Simulation summary

Crystal  Space group  Case  observed  Theory  Atomic volume [Å3/atom]
AgCuP2N4  I-4  -  -  MACE-MPA-0 (machine-learned potential)  10.4
rock-salt AgCl  -  -  volume = 21.33 Å³/atom (diffraction)  GGA-PBEsol  20.2
SrTaNO2  Ima2  -  -  SevenNet-l3i5 (machine-learned potential)  13.4
Cu2Ga4S6IBr  P1  at 4.5 GPa  -  HSE  20.7
AlFe3SiGe  P4/mmm  -  -  PET-OMat-S (machine-learned potential)  11.4
Ni8AuRhV2  P-4m2  -  -  GGA-PBEsol  11.6
RhPd2Fe  I-4m2  -  -  DFT-LDA  13.3
Al4Ag5  P63/mcm  -  -  r²SCAN  16.5